Relaxed structures from a DFT study of interstitial Mo in Ta3N5 (Cmcm)

They can include metastable forms and reference structures, such as a clean host or a free molecule. Learned potentials proposed many of the starting structures, and made any amorphous part.

A periodic cell (MoN50Ta30, charge +3, net moment 1 μB), relaxed in DD-RSH-CAM with forces of up to 0.18 eV/Å left:
81
Lattice="0 -10.2616 0 0 0 10.2984 -9.6807 -5.1308 0" pbc="T T T"
Ta -7.802 -11.663 0.584
Ta -3.835 -11.661 0.581
Ta -5.815 -6.473 0.614
Ta -1.952 -6.506 0.622
Ta -0.006 -1.377 0.626
N -7.745 -7.14 0.748
N -3.9 -7.13 0.746
N -0.031 -7.084 0.779
N -1.929 -1.97 0.77
N -5.815 -12.032 0.936
N -0.026 -9.78 1.201
N -1.939 -4.652 1.206
N -5.814 -4.595 1.161
N -7.443 -9.795 1.288
N -4.164 -9.796 1.274
N -7.791 -12.779 2.575
Mo -5.811 -10.48 2.58
Ta -0.036 -8.269 2.571
Ta -7.719 -8.16 2.572
Ta -3.947 -8.171 2.57
N -1.989 -7.588 2.571
N -9.665 -7.546 2.571
N -5.832 -7.313 2.572
Ta -5.839 -3.126 2.572
Ta -1.95 -3.14 2.572
N -3.853 -2.492 2.573
N -7.442 -9.797 3.858
N -4.153 -9.801 3.865
N -0.022 -9.781 3.946
N -1.932 -4.653 3.941
N -5.809 -4.601 3.985
N -5.816 -12.039 4.22
N -7.745 -7.144 4.395
N -3.901 -7.135 4.397
N -0.034 -7.088 4.367
N -1.928 -1.971 4.374
Ta -5.817 -6.478 4.536
Ta -1.954 -6.507 4.524
Ta -0.009 -1.378 4.523
Ta -7.805 -11.667 4.562
Ta -3.836 -11.662 4.565
Ta -7.74 -8.862 5.794
Ta -3.886 -8.865 5.789
Ta -0.016 -8.908 5.768
Ta -5.816 -3.789 5.805
Ta -1.935 -3.774 5.767
N -7.732 -13.356 5.874
N -9.678 -8.29 5.902
N -1.946 -8.295 5.903
N -5.811 -8.23 5.927
N -3.892 -3.103 5.887
N -7.847 -10.721 6.344
N -3.791 -10.722 6.352
N -9.656 -5.615 6.373
N -5.827 -5.579 6.407
N -1.979 -5.618 6.367
N -9.675 -12.953 7.723
N -5.815 -12.891 7.723
Ta -7.752 -12.228 7.723
Ta -3.857 -12.235 7.721
N -7.744 -7.889 7.723
N -3.875 -7.88 7.721
Ta -5.8 -7.148 7.721
Ta -1.911 -7.137 7.724
N -1.942 -2.696 7.724
Ta -0.017 -2.006 7.723
N -5.819 -5.582 9.038
N -7.84 -10.72 9.099
N -3.787 -10.721 9.091
N -9.653 -5.613 9.071
N -1.97 -5.616 9.073
N -9.679 -8.291 9.546
N -1.946 -8.292 9.546
N -5.812 -8.228 9.517
N -7.731 -13.355 9.571
Ta -7.742 -8.858 9.649
Ta -5.816 -3.792 9.629
N -3.896 -3.1 9.562
Ta -3.888 -8.865 9.652
Ta -0.017 -8.906 9.673
Ta -1.936 -3.771 9.676

A periodic cell (MoN50Ta30, charge +1, net moment 1 μB), relaxed in DD-RSH-CAM with forces of up to 0.18 eV/Å left:
81
Lattice="0 -10.2616 0 0 0 10.2984 -9.6807 -5.1308 0" pbc="T T T"
Ta -3.949 -11.658 0.524
Ta -7.777 -11.606 0.613
Ta -5.839 -6.458 0.633
Ta -1.955 -6.49 0.608
Ta -0.009 -1.341 0.615
N -5.856 -12.208 0.765
N -7.768 -7.079 0.772
N -3.901 -7.06 0.778
N -0.026 -7.087 0.763
N -1.954 -1.887 0.84
N -7.753 -9.758 1.218
N -3.78 -9.727 1.225
N -0.089 -9.746 1.238
N -5.825 -4.604 1.223
N -1.956 -4.644 1.189
Ta -5.824 -13.322 2.579
N -7.76 -12.699 2.581
Mo -2.569 -10.865 2.591
Ta -7.759 -8.243 2.577
Ta -0.016 -8.207 2.579
Ta -3.885 -8.14 2.579
N -9.675 -7.612 2.58
N -5.833 -7.502 2.581
N -1.952 -7.514 2.578
Ta -1.888 -3.181 2.579
N -3.854 -2.328 2.58
N -7.748 -9.758 3.943
N -0.116 -9.752 3.916
N -3.772 -9.727 3.944
N -5.83 -4.605 3.943
N -1.958 -4.649 3.967
N -1.957 -1.897 4.329
N -5.857 -12.205 4.393
N -7.767 -7.08 4.386
N -3.9 -7.061 4.383
N -0.025 -7.092 4.396
Ta -7.777 -11.605 4.549
Ta -5.839 -6.462 4.528
Ta -0.009 -1.345 4.546
Ta -3.954 -11.662 4.646
Ta -1.957 -6.492 4.562
Ta -7.766 -8.862 5.772
Ta -3.904 -8.863 5.779
Ta -0.033 -8.852 5.775
Ta -5.854 -3.747 5.786
Ta -1.951 -3.74 5.754
N -7.775 -13.391 5.924
N -5.824 -8.253 5.914
N -1.962 -8.239 5.928
N -3.893 -3.118 5.927
N -0.022 -3.115 5.913
N -7.785 -10.714 6.375
N -3.931 -10.698 6.414
N -9.677 -5.581 6.362
N -5.833 -5.585 6.378
N -1.944 -5.564 6.389
N -5.836 -12.932 7.734
Ta -7.757 -12.243 7.732
Ta -3.876 -12.249 7.736
N -7.762 -7.806 7.732
N -3.893 -7.801 7.731
N -0.025 -7.811 7.729
Ta -5.825 -7.115 7.732
Ta -1.95 -7.111 7.729
N -1.951 -2.647 7.728
Ta -0.013 -1.979 7.728
N -7.781 -10.713 9.085
N -3.927 -10.696 9.052
N -5.838 -5.584 9.083
N -1.953 -5.569 9.069
N -0.009 -0.451 9.09
N -7.775 -13.393 9.54
N -1.962 -8.235 9.534
N -3.889 -3.117 9.54
N -0.025 -3.113 9.548
N -5.824 -8.253 9.551
Ta -7.766 -8.858 9.683
Ta -3.906 -8.86 9.681
Ta -0.032 -8.856 9.678
Ta -5.855 -3.742 9.674
Ta -1.95 -3.747 9.691

A periodic cell (MoN50Ta30), relaxed in DD-RSH-CAM:
81
Lattice="0 -10.2616 0 0 0 10.2984 -9.6807 -5.1308 0" pbc="T T T"
Ta -7.794 -11.622 0.622
Ta -3.819 -11.635 0.606
Ta -5.81 -6.556 0.6
Ta -1.932 -6.483 0.612
Ta -0.006 -1.346 0.597
N -7.77 -7.07 0.764
N -3.856 -7.068 0.75
N -0.026 -7.133 0.762
N -1.906 -1.997 0.773
N -5.807 -11.785 0.862
Mo -5.808 -9.615 1.138
N -8.01 -9.758 1.228
N -3.612 -9.768 1.221
N -0.018 -9.767 1.219
N -5.809 -4.592 1.208
N -1.937 -4.638 1.22
N -5.813 -7.851 2.48
N -7.743 -12.705 2.552
Ta -7.814 -8.225 2.584
Ta -3.817 -8.232 2.569
Ta -0.009 -8.248 2.566
N -1.897 -7.503 2.588
Ta -5.819 -3.149 2.592
Ta -1.945 -3.114 2.572
N -3.885 -2.436 2.554
N -0.05 -2.381 2.604
N -7.732 -9.782 3.934
N -3.871 -9.782 3.93
N -0.009 -9.77 3.937
N -5.814 -4.66 3.924
N -1.921 -4.641 3.935
N -5.814 -12.265 4.407
N -9.672 -12.232 4.392
N -7.739 -7.088 4.367
N -3.88 -7.09 4.359
N -1.955 -1.973 4.396
Ta -7.748 -11.635 4.542
Ta -3.873 -11.637 4.534
Ta -1.923 -6.485 4.532
Ta -0.015 -1.358 4.525
Ta -5.805 -6.493 4.586
Ta -3.874 -8.895 5.746
Ta -7.74 -8.891 5.753
Ta -0.005 -8.883 5.77
Ta -5.811 -3.735 5.776
Ta -1.933 -3.75 5.769
N -7.741 -13.415 5.919
N -9.671 -8.269 5.914
N -5.803 -8.297 5.924
N -1.94 -8.271 5.921
N -3.873 -3.153 5.911
N -7.731 -10.738 6.363
N -3.89 -10.739 6.358
N -5.801 -5.644 6.36
N -1.929 -5.598 6.368
N -0.022 -0.467 6.37
N -9.66 -12.953 7.722
N -5.803 -12.962 7.709
Ta -7.731 -12.259 7.733
Ta -3.857 -12.26 7.722
N -7.746 -7.815 7.739
N -3.864 -7.81 7.747
Ta -1.91 -7.128 7.727
N -1.947 -2.694 7.716
Ta -0.002 -1.997 7.721
Ta -5.797 -7.165 7.758
N -3.775 -10.739 9.039
N -5.816 -5.623 9.028
N -7.837 -10.737 9.051
N -9.662 -5.59 9.073
N -1.93 -5.593 9.074
N -1.89 -8.254 9.518
N -0.046 -3.116 9.516
N -7.704 -13.382 9.574
Ta -7.804 -8.892 9.641
Ta -3.823 -8.897 9.634
N -5.809 -8.446 9.642
Ta -5.812 -3.834 9.634
N -3.903 -3.124 9.571
Ta -9.675 -13.998 9.685
Ta -1.947 -3.746 9.691

A periodic cell (MoN50Ta30, charge +2, net moment 2 μB), relaxed in DD-RSH-CAM with forces of up to 0.18 eV/Å left:
81
Lattice="0 -10.2616 0 0 0 10.2984 -9.6807 -5.1308 0" pbc="T T T"
Ta -7.805 -11.674 0.581
Ta -3.854 -11.665 0.58
Ta -5.825 -6.476 0.608
Ta -1.965 -6.517 0.626
Ta -0.014 -1.39 0.63
N -7.753 -7.136 0.747
N -3.912 -7.123 0.744
N -0.041 -7.098 0.778
N -1.939 -1.983 0.772
N -5.824 -12.083 0.895
N -0.041 -9.791 1.203
N -1.943 -4.662 1.207
N -5.827 -4.608 1.163
N -7.475 -9.798 1.26
N -4.135 -9.794 1.251
N -7.807 -12.793 2.575
Mo -5.819 -10.532 2.576
Ta -0.056 -8.278 2.571
Ta -7.695 -8.181 2.574
Ta -3.986 -8.189 2.571
N -9.662 -7.561 2.571
N -2.008 -7.605 2.572
N -5.842 -7.31 2.573
Ta -5.853 -3.125 2.573
Ta -1.956 -3.145 2.571
N -3.861 -2.509 2.573
N -7.478 -9.797 3.888
N -4.13 -9.797 3.893
N -0.036 -9.791 3.946
N -1.938 -4.662 3.939
N -5.822 -4.612 3.981
N -5.826 -12.085 4.255
N -7.753 -7.136 4.396
N -3.913 -7.126 4.4
N -0.043 -7.099 4.367
N -1.939 -1.982 4.371
Ta -5.827 -6.479 4.544
Ta -1.967 -6.517 4.521
Ta -0.016 -1.39 4.518
Ta -7.808 -11.675 4.565
Ta -3.854 -11.665 4.567
Ta -7.749 -8.878 5.779
Ta -3.898 -8.878 5.777
Ta -0.029 -8.915 5.769
Ta -5.823 -3.782 5.793
Ta -1.941 -3.782 5.765
N -7.751 -13.377 5.885
N -1.96 -8.303 5.901
N -5.821 -8.241 5.931
N -0.003 -3.168 5.9
N -3.892 -3.124 5.895
N -7.846 -10.735 6.352
N -3.816 -10.733 6.36
N -9.67 -5.624 6.371
N -5.833 -5.577 6.406
N -1.982 -5.627 6.366
N -5.824 -12.897 7.722
Ta -3.866 -12.254 7.722
Ta -7.763 -12.249 7.723
N -7.753 -7.88 7.724
N -3.884 -7.866 7.722
N -0.011 -7.838 7.723
Ta -5.81 -7.152 7.722
Ta -1.931 -7.146 7.723
N -1.943 -2.708 7.723
Ta -0.016 -2.015 7.722
N -5.828 -5.58 9.042
N -7.846 -10.735 9.091
N -3.817 -10.734 9.082
N -9.668 -5.624 9.072
N -1.975 -5.626 9.077
N -1.96 -8.302 9.546
N -5.821 -8.241 9.513
N -0.004 -3.168 9.547
N -7.751 -13.376 9.56
Ta -5.825 -3.783 9.64
N -3.894 -3.122 9.551
Ta -7.75 -8.875 9.663
Ta -3.901 -8.88 9.665
Ta -0.033 -8.916 9.674
Ta -1.942 -3.779 9.675

A periodic cell (MoN50Ta30, charge +2), relaxed in DD-RSH-CAM with forces of up to 0.14 eV/Å left:
81
Lattice="0 -10.2616 0 0 0 10.2984 -9.6807 -5.1308 0" pbc="T T T"
Ta -7.79 -11.661 0.61
Ta -3.856 -11.66 0.611
Ta -5.822 -6.479 0.609
Ta -1.953 -6.519 0.624
Ta -0.017 -1.388 0.63
N -7.752 -7.134 0.744
N -3.906 -7.132 0.741
N -0.033 -7.098 0.782
N -1.94 -1.987 0.768
N -5.824 -12.051 0.94
N -0.048 -9.793 1.198
N -1.931 -4.667 1.203
N -5.821 -4.606 1.156
N -7.514 -9.79 1.276
N -4.145 -9.794 1.265
N -7.806 -12.853 2.574
Mo -5.845 -10.405 2.58
Ta -0.043 -8.285 2.571
Ta -7.714 -8.162 2.572
Ta -3.959 -8.177 2.569
N -1.997 -7.589 2.571
N -9.673 -7.542 2.572
N -5.834 -7.318 2.571
Ta -1.949 -3.161 2.572
Ta -5.837 -3.124 2.572
N -3.842 -2.564 2.572
N -7.516 -9.791 3.871
N -4.132 -9.798 3.874
N -0.047 -9.793 3.949
N -1.925 -4.668 3.945
N -5.814 -4.609 3.99
N -5.826 -12.056 4.214
N -7.754 -7.136 4.398
N -3.908 -7.136 4.401
N -0.036 -7.103 4.364
N -1.941 -1.988 4.377
Ta -7.793 -11.664 4.537
Ta -3.858 -11.66 4.536
Ta -5.825 -6.483 4.54
Ta -1.956 -6.52 4.524
Ta -0.021 -1.387 4.519
Ta -7.761 -8.88 5.792
Ta -3.893 -8.88 5.789
Ta -0.017 -8.914 5.767
Ta -5.827 -3.805 5.809
Ta -1.956 -3.778 5.764
N -7.741 -13.378 5.884
N -5.824 -8.251 5.925
N -1.954 -8.305 5.905
N -0.012 -3.168 5.904
N -3.907 -3.12 5.891
N -7.83 -10.736 6.344
N -3.824 -10.735 6.347
N -9.668 -5.623 6.374
N -5.837 -5.596 6.409
N -1.988 -5.626 6.368
N -5.823 -12.902 7.723
Ta -7.756 -12.246 7.725
Ta -3.875 -12.25 7.722
N -7.76 -7.886 7.722
N -3.885 -7.877 7.721
N -0.007 -7.83 7.723
Ta -5.814 -7.167 7.721
Ta -1.923 -7.144 7.723
N -1.954 -2.707 7.724
Ta -0.028 -2.013 7.723
N -5.829 -5.599 9.035
N -7.823 -10.735 9.1
N -3.817 -10.735 9.096
N -9.665 -5.622 9.071
N -1.98 -5.625 9.075
N -1.953 -8.304 9.543
N -5.824 -8.249 9.518
N -0.013 -3.169 9.543
N -7.739 -13.377 9.563
Ta -7.761 -8.875 9.65
Ta -3.894 -8.879 9.65
Ta -5.828 -3.808 9.627
N -3.91 -3.117 9.559
Ta -0.018 -8.911 9.674
Ta -1.958 -3.775 9.679

A periodic cell (MoN50Ta30, charge +3, net moment 3 μB), relaxed in DD-RSH-CAM with forces of up to 0.19 eV/Å left:
81
Lattice="0 -10.2616 0 0 0 10.2984 -9.6807 -5.1308 0" pbc="T T T"
Ta -7.792 -11.662 0.592
Ta -3.841 -11.657 0.594
Ta -5.814 -6.498 0.605
Ta -1.939 -6.501 0.611
Ta -0.015 -1.371 0.619
N -7.751 -7.121 0.75
N -3.889 -7.117 0.746
N -0.022 -7.084 0.778
N -1.936 -1.963 0.776
N -5.816 -12.03 0.98
N -0.032 -9.778 1.198
N -1.926 -4.65 1.201
N -5.815 -4.614 1.154
N -7.472 -9.773 1.263
N -4.158 -9.771 1.261
N -7.783 -12.817 2.573
Mo -5.829 -10.472 2.574
Ta -0.022 -8.276 2.571
Ta -3.898 -8.155 2.571
Ta -7.75 -8.15 2.573
N -1.973 -7.579 2.571
N -9.671 -7.544 2.572
N -5.823 -7.382 2.572
Ta -5.832 -3.211 2.571
Ta -1.956 -3.149 2.571
N -3.854 -2.541 2.573
N -7.469 -9.773 3.883
N -4.162 -9.774 3.882
N -0.026 -9.778 3.949
N -1.919 -4.65 3.946
N -5.802 -4.615 3.996
N -5.818 -12.037 4.175
N -7.752 -7.121 4.393
N -3.889 -7.12 4.398
N -0.023 -7.087 4.366
N -1.936 -1.962 4.367
Ta -5.817 -6.501 4.543
Ta -1.939 -6.501 4.535
Ta -0.017 -1.37 4.53
Ta -7.793 -11.663 4.553
Ta -3.843 -11.658 4.551
Ta -7.75 -8.864 5.782
Ta -3.883 -8.862 5.781
Ta -0.009 -8.9 5.771
Ta -5.816 -3.798 5.824
Ta -1.942 -3.767 5.767
N -7.724 -13.36 5.874
N -1.941 -8.289 5.905
N -5.813 -8.227 5.92
N -0.004 -3.153 5.904
N -3.901 -3.098 5.879
N -7.831 -10.723 6.345
N -3.801 -10.722 6.346
N -9.659 -5.608 6.375
N -5.828 -5.59 6.408
N -1.979 -5.61 6.371
N -9.669 -12.949 7.723
N -5.811 -12.91 7.725
Ta -7.751 -12.225 7.723
Ta -3.856 -12.225 7.722
N -7.747 -7.878 7.723
N -3.875 -7.87 7.721
Ta -5.804 -7.157 7.721
Ta -1.916 -7.137 7.722
N -1.95 -2.691 7.724
Ta -0.014 -2.004 7.723
N -5.816 -5.594 9.037
N -7.827 -10.723 9.098
N -3.804 -10.721 9.096
N -9.655 -5.608 9.069
N -1.972 -5.61 9.07
N -1.942 -8.288 9.543
N -5.814 -8.228 9.525
N -0.006 -3.154 9.544
N -7.723 -13.359 9.572
Ta -5.816 -3.801 9.612
N -3.903 -3.097 9.57
Ta -7.753 -8.861 9.661
Ta -3.886 -8.863 9.661
Ta -0.012 -8.899 9.671
Ta -1.943 -3.766 9.675

A periodic cell (MoN50Ta30, charge +1, atomic moments summing to 0.9 μB), relaxed in r2SCAN with forces of up to 0.40 eV/Å left:
81
Lattice="0 -10.2616 0 0 0 10.2984 -9.6807 -5.1308 0" pbc="T T T"
Ta -7.823 -11.653 0.514
Ta -3.88 -11.6 0.615
Ta -5.827 -6.49 0.606
Ta -1.969 -6.473 0.615
Ta -0.03 -1.322 0.634
N -5.827 -12.141 0.832
N -3.898 -7.08 0.758
N -0.047 -7.066 0.761
N -7.775 -7.05 0.77
N -1.958 -1.939 0.768
N -7.655 -9.719 1.23
N -3.963 -9.744 1.244
N -0.011 -9.73 1.231
N -5.829 -4.646 1.194
N -1.943 -4.626 1.226
N -7.718 -12.576 2.58
Mo -6.419 -10.838 2.59
Ta -3.886 -8.198 2.579
Ta -0.007 -8.182 2.579
Ta -7.761 -8.122 2.58
N -1.947 -7.566 2.581
N -5.824 -7.51 2.579
Ta -5.756 -3.186 2.58
Ta -1.948 -3.106 2.577
N -3.864 -2.477 2.58
N -0.026 -2.361 2.582
N -3.992 -9.75 3.909
N -7.647 -9.719 3.939
N -0.018 -9.73 3.935
N -1.939 -4.625 3.935
N -5.831 -4.651 3.962
N -5.83 -12.151 4.335
N -7.774 -7.051 4.391
N -3.897 -7.084 4.402
N -0.047 -7.063 4.397
N -1.957 -1.94 4.391
Ta -3.88 -11.604 4.545
Ta -1.969 -6.472 4.546
Ta -0.031 -1.325 4.527
Ta -5.829 -6.492 4.563
Ta -7.827 -11.658 4.656
Ta -7.78 -8.864 5.786
Ta -3.905 -8.857 5.777
Ta -0.044 -8.88 5.788
Ta -5.825 -3.746 5.757
Ta -1.96 -3.735 5.774
N -7.767 -13.391 5.923
N -5.836 -8.253 5.923
N -1.966 -8.27 5.918
N -3.896 -3.125 5.908
N -0.02 -3.13 5.908
N -7.803 -10.697 6.427
N -3.869 -10.716 6.371
N -5.815 -5.57 6.399
N -1.979 -5.588 6.382
N -0.026 -0.456 6.387
N -5.824 -12.915 7.727
Ta -7.749 -12.259 7.736
Ta -3.887 -12.251 7.728
N -7.768 -7.803 7.731
N -3.897 -7.817 7.728
N -0.027 -7.806 7.733
Ta -5.824 -7.122 7.728
Ta -1.95 -7.121 7.732
N -1.955 -2.683 7.732
Ta -0.021 -1.992 7.732
N -7.8 -10.695 9.039
N -3.883 -10.717 9.081
N -5.826 -5.575 9.059
N -1.975 -5.586 9.077
N -0.031 -0.455 9.074
N -7.762 -13.389 9.544
N -1.966 -8.272 9.546
N -5.836 -8.249 9.538
N -3.899 -3.124 9.553
N -0.02 -3.13 9.557
Ta -7.782 -8.861 9.675
Ta -3.904 -8.861 9.676
Ta -0.045 -8.874 9.673
Ta -5.824 -3.753 9.688
Ta -1.961 -3.731 9.682

A periodic cell (MoN50Ta30, charge +1, atomic moments summing to 0.9 μB), relaxed in r2SCAN with forces of up to 0.11 eV/Å left:
81
Lattice="0 -10.2616 0 0 0 10.2984 -9.6807 -5.1308 0" pbc="T T T"
Ta -3.791 -11.649 0.498
Ta -7.731 -11.607 0.606
Ta -9.649 -6.473 0.607
Ta -5.788 -6.489 0.59
Ta -1.903 -6.459 0.621
N -7.726 -7.084 0.749
N -9.662 -12.199 0.753
N -5.787 -12.154 0.802
N -3.85 -7.043 0.757
N -1.894 -1.939 0.757
N -9.678 -14.885 1.213
N -7.633 -9.75 1.236
N -3.969 -9.716 1.211
N -5.796 -4.646 1.188
N -1.913 -4.604 1.217
N -7.759 -12.741 2.568
Mo -5.189 -10.849 2.564
Ta -7.747 -8.199 2.57
Ta -0.006 -8.234 2.57
Ta -3.872 -8.124 2.57
N -9.675 -7.54 2.568
N -5.808 -7.5 2.571
N -1.921 -7.505 2.568
Ta -5.873 -3.181 2.569
Ta -1.941 -3.06 2.569
N -3.903 -2.336 2.569
N -9.679 -14.884 3.925
N -7.665 -9.746 3.907
N -3.97 -9.716 3.92
N -1.911 -4.603 3.921
N -5.785 -4.645 3.951
N -5.792 -12.149 4.329
N -9.665 -12.202 4.382
N -7.728 -7.077 4.383
N -3.85 -7.042 4.377
N -1.898 -1.94 4.377
Ta -7.735 -11.605 4.531
Ta -9.652 -6.47 4.532
Ta -5.792 -6.49 4.548
Ta -1.907 -6.456 4.518
Ta -3.798 -11.651 4.636
Ta -9.657 -13.995 5.766
Ta -7.715 -8.861 5.767
Ta -3.835 -8.86 5.77
Ta -5.792 -3.751 5.753
Ta -1.892 -3.743 5.776
N -7.716 -13.387 5.898
N -9.648 -8.269 5.902
N -5.776 -8.251 5.909
N -1.912 -8.261 5.897
N -3.848 -3.129 5.908
N -7.73 -10.717 6.361
N -3.814 -10.694 6.41
N -9.645 -5.587 6.37
N -5.807 -5.571 6.392
N -1.912 -5.586 6.371
N -9.649 -12.944 7.716
N -5.778 -12.916 7.717
Ta -7.704 -12.251 7.716
Ta -3.839 -12.259 7.718
N -7.71 -7.821 7.719
N -3.837 -7.796 7.716
Ta -9.641 -7.121 7.718
Ta -5.77 -7.123 7.715
Ta -1.893 -7.121 7.718
N -1.896 -2.675 7.717
N -3.816 -10.693 9.024
N -5.791 -5.576 9.049
N -7.743 -10.72 9.074
N -9.643 -5.587 9.065
N -1.909 -5.585 9.061
N -7.715 -13.39 9.54
N -9.649 -8.271 9.536
N -5.78 -8.252 9.524
N -1.912 -8.26 9.541
N -3.85 -3.126 9.534
Ta -9.659 -13.996 9.671
Ta -7.718 -8.862 9.669
Ta -3.842 -8.855 9.662
Ta -5.797 -3.751 9.678
Ta -1.896 -3.746 9.662
